Computed values

crystal  symmetry  system  observed  method  remark  calculated band-gap energy [eV]
Ga$_{3}$Rh$_{4}$Zr  R-3m, #166  +2% biaxial strain in the (0001) plane, other dimensions held  -  DFT-r2SCAN  -  0.00
V4MnMo3  Im-3m  -  -  optB88-vdW  -  0.00
Al$_{8}$Ir  I4/mmm, #139  -2.25% biaxial strain in the (110) plane  -  HISS  -  0.00
GeNb$_{2}$O$_{6}$  C2/c, #15  on the lattice of Nb2SnO6  -  evGW0@r2SCAN  -  3.43
AsBiP$_{4}$Sc$_{6}$  C2/m, #12  -  -  MGGAC  -  0.00
BaNiO3  P63mc  +0.75% biaxial strain in the (0001) plane  -  DSH  -  4.02
α-SnS  Pnma  -1.6% biaxial strain in the (001) plane  unstrained SnS (alpha-SnS, orthorhombic Pnma): band gap 1.05 eV  TASK  -  1.68
ordered GaTe$_{0.25}$S$_{0.75}$  Pm, #6  +1.12% shear strain between [100] and [010]  -  r2SCAN+D3(BJ)  -  1.46
AuGaNb  P-6m2, #187  -  -  HSEsol  -  0.00
AuIn$_{2}$  Fm-3m, #225  -  band gap 0 eV (a metal, no gap)  DFT-r2SCAN  -  0.00
AsF$_{3}$  P6$_{3}$, #173  at 4 GPa  -  GLLB-SC  -  8.26
AuIn$_{2}$Ti$_{3}$  P4/mmm, #123  -  -  DFT-r2SCAN  -  0.00
Cs$_{2}$MnO$_{4}$Rb  Imm2, #44  spins parallel  -  DFT-HSE06  doubtful: the run may have ended in a false, metastable or unconverged electronic or spin state  3.73
C$_{8}$H$_{20}$Cu$_{2}$I$_{2}$N$_{4}$S$_{4}$  P-1, #2  -  -  HSE06+D3(BJ)  -  3.19
Al$_{4}$AsNSb$_{2}$  P3m1, #156  -  -  DFT-HSE06  -  0.00
Nb$_{2}$Ta$_{5}$  I4/mmm, #139  -1.5% biaxial strain in the (001) plane  -  rMS-RPBEl  -  0.00